The (100) surface of Al5P4As [Imm2] (7.8 Å film) was studied in PBEsol, where its ionization energy equals 5.7 eV.
the ordered InP0.5As0.5 (110) surface [I-42d] (4.3 Å film) was studied in optB88-vdW, where its ionization energy equals 5.3 eV.
Within HSE06@PBE, an ultrathin sheet of BiSb3Se2Te4 is found to have an ionization energy of 5.2 eV.
Within PBEsol, the Ga3Al2As2Sb3 (010) surface [Cm] (4.2 Å film) is found to have an ionization energy of 5.1 eV.
Within optB88-vdW, an ultrathin sheet of ordered MoS1.5Se0.5 [C2/m] (2 layers) is found to have an ionization energy of 5.2 eV.
An ultrathin sheet of ZnTiAs2S8 [C2] (2 layers) was studied in LDA, where its ionization energy equals 6.1 eV.
The (11-20) surface of Al2NP [P3m1] (3.5 Å film) was studied in PBE, where its ionization energy equals 5.7 eV.
the ordered Mg0.5Zn0.5Se (10-10) surface [P63mc] (3.6 Å film) was studied in PBE, where its ionization energy equals 6.0 eV.
Within r2SCAN+D3(BJ), a sheet of In4Se3S [Cm] (2 layers) (remark: doubtful) is found to have an ionization energy of 5.9 eV.
the KMgAs (11-20) surface [P63mc] (6.7 Å film) was studied in PBEsol, where its ionization energy equals 3.8 eV.
the B3NP2 (100) surface [Imm2] (6.0 Å film) was studied in LAK, where its ionization energy equals 5.9 eV.
Within PBE, the ordered TaAs0.5P0.5 (010) surface [Imm2] (3.4 Å film) is found to have an ionization energy of 4.8 eV.
A sheet of WMoSSe3 [Cm] (1 layer) was studied in HSE06 (remark: doubtful), where its ionization energy equals 5.9 eV.
the ordered Sn0.25Si0.75 (11-20) surface [R3m] (10.2 Å film, hydrogen-capped) was studied in HSE06, where its ionization energy equals 5.0 eV.
Within vdW-DF-cx, the Ga3P2As (11-20) surface [P3m1] (5.9 Å film) is found to have an ionization energy of 5.2 eV.
Within PBE, the In2AlGaP4 (010) surface [Cm] (4.0 Å film) is found to have an ionization energy of 5.6 eV.
Within HSE06, the (110) surface of CdHgTe2 [Pmc21] (8.0 Å film) is found to have an ionization energy of 5.6 eV.
In experiments on MgO (Fm-3m), the ionisation energy is 6.7 eV (MIES). The (10-10) surface of wurtzite MgO [P63mc] (11.4 Å film) was studied in LDA, where its ionization energy equals 5.7 eV.
Experimentally, GaN (P63mc) has an ionisation energy of 7.5 eV (p-type; sum of electron affinity and band gap). Within PBEsol, the (110) surface of zinc-blende GaN [F-43m] (4.8 Å film) is found to have an ionization energy of 5.6 eV.
Within r²SCAN, an ultrathin sheet of HfPtSSe3 [Cm] (4 layers) (remark: doubtful) is found to have an ionization energy of 5.4 eV.
In the lab, GeS0.5Se0.5 (alloy, Pnma) shows an ionisation energy of 5.6 eV (XPS). An ultrathin sheet of ordered GeS0.5Se0.5 [P21/m] (2 layers) was studied in rev-vdW-DF2, where its ionization energy equals 4.9 eV.
Within PBE+D3(BJ), an ultrathin sheet of arsenic(III) selenide [P21/c] (3 layers) is found to have an ionization energy of 5.0 eV.
An ultrathin sheet of HfSn3Se8 was studied in PBEsol, where its ionization energy equals 6.0 eV.
An ultrathin sheet of indium tribromide was studied in PBE+D3, where its ionization energy equals 7.2 eV.